Sc<sub>2</sub>AlN<sub>3</sub> (Immm), (0 0 1) surface plane, t<sub>film</sub> = 18.5 Å / LDA / ionization energy 3.68 eV
GaAlSb2 (R3m), (11-20) surface, 13.0 Å film / rSCAN / ionization energy 4.91 eV
SnSiO<sub>4</sub> (C222<sub>1</sub>), (1 1 0) surface plane, t<sub>film</sub> = 10.2 Å / r²SCAN / ionization energy 8.74 eV
titania, (001)-cut slab, t ≈ 9 Å, outermost O atoms replaced with S / PBE / ionization energy 6.00 eV
Ge<sub>3</sub>Sn (P2<sub>1</sub>/m), (0 1 0) surface plane, 6.2 Å slab, dangling bonds saturated with H / PBEsol / ionization energy 4.97 eV
Mo<sub>2</sub>Te<sub>3</sub>S (Cm), two-dimensional crystal, 1-layer / rVV10 (remark: doubtful) / ionization energy 4.83 eV
WMoSe<sub>4</sub> (Pmma), two-dimensional crystal, 1-layer / rev-vdW-DF2 / ionization energy 5.43 eV
W<sub>2</sub>MoS<sub>4</sub>Se<sub>2</sub>, neutral Se<sub>W</sub> (next to 4 S and 2 Se) in a sheet, 27-atom simulation cell / PW91 (remark: doubtful) / ionization energy 5.29 eV
SrCaBr4 (R-3m), (11-20) surface, 7.8 Å film / HSE06@PBE / ionization energy 6.46 eV
zinc-blende tin carbide (F-43m), (1 1 0) surface plane, 8.9 Å slab, dangling bonds saturated with H / PBEsol / ionization energy 4.50 eV
calcium bromide, (001)-cut slab, t ≈ 11 Å, outermost Ca atoms replaced with Sr / HSE06 / ionization energy 6.76 eV
BAl<sub>2</sub>P<sub>2</sub>As (Imm2), (1 0 0) surface plane, t<sub>film</sub> = 5.5 Å / PBE0@PBE / ionization energy 6.16 eV
alpha-germanium monoselenide, two-dimensional crystal, N = 4 layers / r²SCAN / ionization energy 4.73 eV; vs measured: GeSe (orthorhombic layered, Pnma): ionisation energy = 5.48 eV (XPS)
Bi<sub>3</sub>SbTe<sub>6</sub> (Cm), two-dimensional crystal, N = 2 layers / LDA / ionization energy 4.94 eV
rock-salt CsF (Fm-3m), (110) surface, 12.6 Å film / RPBE / ionization energy 4.31 eV
Hg<sub>2</sub>SSe (P3m1), (11-20) surface plane, t<sub>film</sub> = 8.5 Å / LDA / ionization energy 5.78 eV
indium(III) oxide (C2/m), (1 0 0) surface plane, t<sub>film</sub> = 11.6 Å / r2SCAN+D3(BJ) / ionization energy 6.54 eV; vs measured: In2O3 (Ia-3): ionisation energy = 8.15 eV
alpha-NaAlO2 (R-3m), (11-20) surface, 8.6 Å film / optB86b-vdW / ionization energy 5.14 eV
GaAlAsBi (R3m), (11-20) surface plane, t<sub>film</sub> = 10.5 Å / PBE+D4 / ionization energy 4.43 eV
BiCuSeO (P4/nmm), (100) surface, 4.0 Å film / RPBE / ionization energy 3.78 eV
HfZrSe<sub>4</sub> (C2/m), two-dimensional crystal, N = 2 layers / r2SCAN+rVV10 / ionization energy 5.81 eV
Si2GeSn (R3m), (11-20) surface, 8.1 Å film, hydrogen-capped / PBEsol / ionization energy 4.56 eV
Ga3Al2As5 (Cm), (010) surface, 4.0 Å film / HSE06@PBE / ionization energy 5.78 eV
Ge5C (P3m1), (11-20) surface, 7.5 Å film / LDA / ionization energy 4.75 eV